Measurements on VSi2 (P6422) find a volume of 12.82 Å³/atom (diffraction). According to r2SCAN, C40 vanadium disilicide in P6<sub>4</sub>22 has a mean atomic volume of 12.5 Å^3/atom. In experiments on Bi8Te9 (R-3m), the volume is 34.02 Å³/atom (diffraction). At the r2SCAN+D3(BJ) level, Bi<sub>8</sub>Te<sub>9</sub> in R-3m shows a mean atomic volume of 34.9 Å^3/atom. At the PET-OMat-S (machine-learned potential) level, Ge2BiSbTeSe4 in Cm (-2.4% biaxial strain in the (100) plane) shows a mean atomic volume of 28.7 Å^3/atom. According to PBE, TiSnAs<sub>2</sub>Te<sub>2</sub> in Imm2 has a mean atomic volume of 24.0 Å^3/atom. Measurements on unstrained MnMoO4 (C2/m) find a volume of 14.23 Å³/atom (diffraction). According to PET-OMat-S (machine-learned potential), MnMoO<sub>4</sub> (manganese molybdate) in Cmmm (biaxial ε<sub>∥</sub> = +0.5%, (010) plane) has a mean atomic volume of 11.6 Å^3/atom. When NaScO2 (R-3m) is measured, the volume is 11.77 Å³/atom (diffraction). According to PBEsol, NaScO<sub>2</sub> in I4<sub>1</sub>/amd has a mean atomic volume of 11.2 Å^3/atom. According to PBE+U, Y<sub>3</sub>CoO<sub>6</sub> in Cmc2<sub>1</sub> has a mean atomic volume of 13.5 Å^3/atom. According to PBE, HfZrN<sub>2</sub> in P-6m2 (biaxial ε<sub>∥</sub> = +0.8%, (0001) plane) has a mean atomic volume of 12.1 Å^3/atom. According to rev-vdW-DF2, MgSn<sub>3</sub>O<sub>4</sub> in P4mm has a mean atomic volume of 17.9 Å^3/atom. At the rev-vdW-DF2 level, CuFeSeTe in Pmm2 shows a mean atomic volume of 21.0 Å^3/atom. According to r2SCAN, TaNbCN in Pm (-3% uniaxial strain along [100]) has a mean atomic volume of 13.5 Å^3/atom. At the PBE level, AuCoSn2 in R3 shows a mean atomic volume of 20.2 Å^3/atom. According to optB88-vdW, SnPb4Si in P3m1 (at 3 GPa) has a mean atomic volume of 35.8 Å^3/atom. At the PBE level, HfZrTi2N4 in Fmmm shows a mean atomic volume of 10.9 Å^3/atom. According to SevenNet-0 (machine-learned potential), Au<sub>5</sub>FBr<sub>4</sub> in I4/mmm (remark: doubtful: it relaxed to a cell whose proportions differ from the given one's by over 8%) has a mean atomic volume of 25.6 Å^3/atom. At the MACE-MPA-0 (machine-learned potential) level, Hf<sub>2</sub>TaGeO<sub>8</sub> in Pmm2 (under 6 GPa) shows a mean atomic volume of 10.7 Å^3/atom.